{"formula": "Cs3Fe2Cl9", "sg": "P63/mmc", "measured": "volume = 28.79 Å³/atom (diffraction)", "xc": "r2SCAN+U+rVV10", "mean atomic volume [A^3/atom]": 28.4}
{"formula": "rhombohedral CoSiO3", "sg": "R-3", "xc": "r2SCAN+U", "maximum local moment m_max [μB]": 2.57, "μ_0M_s [T]": 0.00, "E(lowest non-FM order) − E(FM) [meV per magnetic atom]": -6}